Formula & Space group & Case & Theory & Remark & Calculated band gap [eV] & experiment \\
\hline
calcite-type GaBO₃ & - & - & PBEsol & - & 4.16 & - \\
Ge2Al2Te5 & P-3m1 & - & HSE03 & - & 0.00 & - \\
PtAgMg₂ & Fm3̄m & at 8 GPa & PBEsol & - & 0.00 & - \\
As₂Sb₂SeTe₅ & Pm & +1% equibiaxial strain in (001), other strain components zero & HSE06@PBE & doubtful: the k-points may have missed a band edge, or a crossing of bands & 0.36 & - \\
MgHg4S5 & I-4 & -1.5% uniaxial strain along [110] & PBEsol & doubtful: the gap is so narrow that the bands may be crossed or inverted & 0.14 & - \\
Al₄Ni₂Ti₃ & C222 & - & LDA & - & 0.00 & - \\
YRe2SiC & Cmcm & +2.4% shear strain between [010] and [001] & PBE & - & 0.00 & - \\
Zr₃Si₃N₈ & R3 & - & PBEsol & - & 2.42 & - \\
LiAsO₂ & P4mm & same cell size and shape as LiSbO₂ & LDA & - & 1.07 & - \\
SiO2 & C2221 & -1% biaxial strain in the (001) plane & PBEsol & - & 5.72 & unstrained SiO2 (phase not stated): band gap = 9.0 eV (300 K) \\
GaFeO₂I₂ & - & 2D sheet & HSE06 & doubtful: the k-points may have missed a band edge, or a crossing of bands & 1.66 & - \\
W₆Ta & I4/mmm & - & r2SCAN & - & 0.00 & - \\
rock-salt YN & Fm-3m & -0.8% biaxial strain in the (001) plane & PBE0 & - & 1.78 & unstrained YN (Fm-3m): band gap = 1.5 eV \\
double perovskite NbYBa₂O₆ & - & - & GW (G0W0@PBE) & - & 4.38 & band gap = 3.8 eV (powder, diffuse reflectance) \\
NiCO3 & R-3c & +1% biaxial strain in the (0001) plane, other dimensions held & mBJ & - & 5.31 & - \\
R-phase FeBiO₃ & - & - & HSE03 & not the ground state & 2.48 & - \\
LaGeAlTiO₆ & F4̄3m & - & B3LYP & - & 4.28 & - \\
cubic ZrBaO₃ & - & at 12 GPa & PBE0@PBE & - & 5.83 & ZrBaO3 (cubic perovskite, Pm-3m) at ambient pressure: band gap = 4.74 eV (UV-visible transmittance) \\
Sn₃CuAu₂ & C2/m & biaxial ε_∥ = -1.2%, (100) plane & r2SCAN & - & 0.00 & - \\
ordered Ga₀.₇₅Al₀.₂₅As & Cm & biaxial ε_∥ = -1.5%, (010) plane & HSE06@PBE & - & 1.41 & Ga0.75Al0.25As (alloy, F-43m): band gap = 1.81 eV (film, 300 K, direct, reflectivity) \\
Ba2SeS & P4/mmm & +2.4% biaxial strain in the (001) plane & PBEsol & - & 1.86 & - \\
NiFe₂ & P3̄m1 & - & revPBE & - & 0.00 & - \\
NbSI₂ & - & 2D sheet & AM05 & - & 0.49 & - \\
Sn₂Au & Fm3̄m & same cell size and shape as PtSn₂ & PBEsol & - & 0.00 & unstrained Sn2Au (Pbca): band gap = 0 eV (a metal, no gap) \\